HfNI [R-3m], two-dimensional (2D) nanosheet, 2-layer stack
functional: PBE+D3(BJ)
CBM effective mass: 0.73 m_0

TaRu3 [Pm-3m], (111) surface, 6.7 Å film
functional: DFT (PBE)
theoretical band gap: 0.0 eV

magnesium cadmium zinc oxide (MgCdZnO3) [P21/m], neutral antisite Zn on the Mg sublattice, relative to the pure elements, supercell of 24 atoms
functional: WC
remark: doubtful: it includes the strain energy of another functional's geometry
formation energy: 2.7 eV

molybdenum tantalum sulfide (MoTaS4) [P-6m2], neutral Cu at an interstitial site, relative to the pure elements, supercell of 24 atoms
functional: r2SCAN+rVV10
remark: doubtful: it includes the strain energy of another functional's geometry
formation energy: -0.3 eV

ordered Sn0.125Ge0.75Si0.125 [P3m1], substitutional Ga impurity at the Si site, on 1 of 4 sublattice sites
functional: DFT (PBEsol)
remark: doubtful
density of states within about 0.4 eV of the Fermi energy: 0.105 states/eV per atom

omega-phase Ti
functional: DFT (PBEsol)
density of states within about 0.2 eV of the Fermi energy: 1.003 states/eV per atom

Cd2TiSnO6 [R3]
functional: DFT (PBEsol)
atomic volume: 12 Å^3/atom

gamma-CuI(110), d_slab = 6.3 Å
functional: r2SCAN meta-GGA
E_vac − E_CBM: 3.8 eV
expt.: CuI (F-43m): electron affinity 3 eV

hcp Al(10-10), d_slab = 14.8 Å
functional: EAM (force field)
E_surf: 0.9 J/m^2
expt.: Al (fcc, Fm-3m): mean surface energy 1.14 J/m²

yttrium aluminum oxide (YAlO3) [R32], neutral Al vacancy defect, 40 atoms/cell
functional: r2SCAN meta-GGA
total spin moment per cell: 3 Bohr magnetons
maximum atom-resolved spin moment: 0.430 Bohr magnetons

ordered GaP0.2As0.8 [R3m]
functional: PET-OMAD-S+D3(BJ) (machine-learned potential)
remark: without LO-TO splitting
top zone-centre optical mode: 364 1/cm

rubidium oxide (RbO) [Immm]
functional: DFT (PBE)
atomic volume: 24 Å^3/atom

palladium platinum sulfide (PdPtS2), (100)-oriented film, film thickness ca. 9 Å, Miller indices {101} in the underlying tetragonal lattice, O substitution at the outermost S positions
functional: DFT (PBE)
VBM depth below vacuum: 5.3 eV

strontium hydride (SrH2) [Fm-3m], substitutional Ag impurity at the Sr site, on 1 of 16 sublattice sites
functional: DFT (PBE)
theoretical maximum bandgap in the neighbourhood of the Fermi energy: 1.313 eV
theoretical energy gap between occupied and unoccupied states: 0.000 eV

Cd3ZnTeSe3 [Amm2]
functional: Stillinger-Weber (force field)
atomic volume: 28 Å^3/atom

TiNb2CN2 [Imm2]
functional: PET-MAD-S 1.6 (machine-learned potential)
incompressibility: 274 GPa

rock-salt ScN(110), d_slab = 7.9 Å
functional: revPBE
density of states within about 0.2 eV of the Fermi energy: 0.116 states/eV per atom

YTaO4 [I-4m2], (100) surface, 8.0 Å film
functional: SCAN
VBM depth below vacuum: 6.9 eV

ordered Hf0.2Zr0.8N [C2/m], neutral Zr vacancy defect (site 2 of 2), relative to the pure elements, supercell of 30 atoms
functional: rev-vdW-DF2
remark: doubtful: it includes the strain energy of another functional's geometry
formation energy: 2.9 eV

LiMgAs [F-43m], (110) surface, 11.0 Å film
functional: DFT (PBE)
theoretical minimum vertical band gap: 1.390 eV

HfZrRu2Sb2 [R3m], (11-20) surface, 8.8 Å film
functional: DFT (PBEsol)
mean nearest-neighbor separation: 2.597 Å
slab thickness between the outermost nuclei: 6.928 Å
minimum interatomic distance: 2.552 Å

intermetallic Co2Pd(11-20) [P-3m1], d_slab = 3.8 Å
functional: DFT-LDA
net spin moment: 1.4 μB/atom

thortveitite-type Sc2Si2O7
functional: DFT (PBE)
a-axis length: 6.558 Å
lattice parameter b: 8.590 Å
lattice constant c: 4.737 Å
mass per unit volume: 3.295 g/cm^3
mean nearest-neighbor separation: 1.724 Å
β angle of the conventional unit cell: 102.9 degrees
expt.: a = 6.503, b = 8.498, c = 4.682 Å (structure refinement, on the paper's own axes), density 3.3 g/cm³ (thortveitite)

SiO2 [Pna21], Sb substituting for Si, 25% Sb
functional: DFT (PBEsol)
a-axis length: 5.035 Å
lattice parameter b: 7.670 Å
lattice constant c: 5.041 Å
⟨d⟩ from the doped site to its 4 NNs: 1.984 Å
relative change in volume per atom: 5.801 %

hafnium palladium silicide (HfPdSi) [Pnma], (001) slab, d_slab = 15.2 Å
functional: HSE03
remark: doubtful: the step to a band edge, which was taken from another method's bands, may not hold here
vacuum work function: 3.9 eV

sodium lithium indium antimonide (Na2Li4InSb) [R-3m], (10-10) slab, d_slab = 4.2 Å
functional: DFT (PBE)
density of states within about 0.2 eV of the Fermi energy: 0.272 states/eV per atom

ordered Sn0.0625Ge0.0625Si0.875 [Cm]
functional: DFT (PBEsol)
mean nearest-neighbour (NN) distance of germanium for a coordination number of 4: 2.403 Å
mean nearest-neighbour (NN) distance of tin for a coordination number of 4: 2.521 Å

gallium aluminum nitride (GaAl6N7) [R3m]
functional: SevenNet-0 (machine-learned potential)
second-order elastic constant C44: 83.90 GPa
Poisson's ratio ν_H in the Hill approximation: 0.289
Vickers hardness predicted by an empirical model: 14.70 GPa

tantalum carbide (TaC) [P3m1], neutral Ta vacancy defect (site 1 of 5), 30 atoms/cell
functional: DFT (PBE)
density of states within about 0.4 eV of the Fermi energy: 0.396 states/eV per atom

beta-Ga2O3 [C2/m], (100) surface, 6.0 Å film
functional: DFT (PBEsol)
mean nearest-neighbor separation: 1.864 Å
slab thickness between the outermost nuclei: 4.096 Å
minimum interatomic distance: 1.849 Å

Ta2NbGe6, (001) film, about 14 Å thick ({0001} on the underlying hexagonal axes), with W for the outermost Ta
functional: r2SCAN meta-GGA
vacuum work function: 4.7 eV

intermetallic MoZn7 [Fm-3m], substitutional Al impurity at the Zn site (next to 12 Zn), on 1 of 28 sublattice sites
functional: DFT (PBE)
density of states within about 0.4 eV of the Fermi energy: 0.274 states/eV per atom